Calculations on SnCdSe2 [P-6m2] (at 1.5 gigapascals) with rVV10 yield a volume of 32.6 Å³ per atom.
Calculations on Ge2STe [Cm] with MACE-MPA-0 (machine-learned potential) yield a volume of 24.8 Å³ per atom.
With PBE, we obtain for Al3AsSb2 [P-4m2] (under uniaxial strain of +1.5% in the [001] direction) a calculated band gap of 0.72 eV.
With PBEsol, we obtain for FeNi [Fmmm] a density of states within about 0.4 eV of the Fermi level of 1.002 states/eV per atom, a spin polarisation near the Fermi level of -31.68 %, a largest spin moment on one atom of 2.587 μB and an energy relative to the Pmmn order of -14.81 meV/atom. In experiments on FeNi (alloy, Fm-3m), the ordered moment is 2.6 μB (for Fe, neutron diffuse scattering).
Calculations on Zr2Au [I4/mmm] with MACE-MPA-0 (machine-learned potential) (remark: without LO-TO splitting) yield a highest zone-center phonon frequency of 208 cm⁻¹.
Calculations on IrAl3 [Pm-3m] with PBE yield a lowest optical phonon at the zone centre (negative if imaginary) of 124.2 cm⁻¹.
With MACE-MPA-0+D3(BJ) (machine-learned potential), we obtain for Al3Ga2P2As3 [R3m] (uniaxially strained by +3% along [1-100], zero transverse strain) an energy relative to the unstrained cell of 8.732 meV/atom and a uniaxial stress, positive in tension of 4.218 GPa.
With MACE-MPA-0 (machine-learned potential), we obtain for Mn2As [P4/nmm] a volume of 13.9 Å³ per atom.